{"formula": "hexagonal V2CIn", "sg": "#194", "xc": "r²SCAN", "mean atomic volume [A^3/atom]": 13.2}
{"formula": "tetragonal Zr2Ir2BiSb", "sg": "#115", "xc": "PET-OMAD-S (machine-learned potential)", "mean atomic volume [A^3/atom]": 21.3}
{"formula": "tetragonal Li2GaAlSe4", "sg": "#121", "xc": "rMS-RPBEl", "mean atomic volume [A^3/atom]": 23.9}
{"formula": "GaBN2", "sg": "Pmc21", "xc": "PBEsol", "mean atomic volume [A^3/atom]": 8.3}
{"formula": "triclinic AlGaNP", "sg": "#1", "xc": "r²SCAN", "mean atomic volume [A^3/atom]": 15.3}
{"formula": "tetragonal Sc3CoNiZn", "sg": "#139", "xc": "N12", "mean atomic volume [A^3/atom]": 16.0}
{"formula": "3C-Ag", "xc": "optB86b-vdW", "mean atomic volume [A^3/atom]": 17.1, "experimental value": "volume = 16.87 Å³/atom (diffraction)"}
{"formula": "cubic Cs2PtF6", "sg": "#225", "xc": "vdW-DF2", "mean atomic volume [A^3/atom]": 21.2}
{"formula": "In3Al2AsSb4", "sg": "R3m", "xc": "r²SCAN", "mean atomic volume [A^3/atom]": 31.4}
{"formula": "tetragonal Nb3VPt6Zn2", "sg": "#107", "xc": "SevenNet-0 (machine-learned potential)", "mean atomic volume [A^3/atom]": 15.8}
{"formula": "orthorhombic Bi2GeO5", "sg": "#36", "case": "ε_biax = +0.75% in the (100) plane", "xc": "PBEsol", "mean atomic volume [A^3/atom]": 14.6, "experimental value": "unstrained Bi2GeO5 (Cmc21): volume = 14.46 Å³/atom (diffraction)"}
{"formula": "cubic CuPd2In", "sg": "#225", "xc": "r²SCAN", "mean atomic volume [A^3/atom]": 15.3}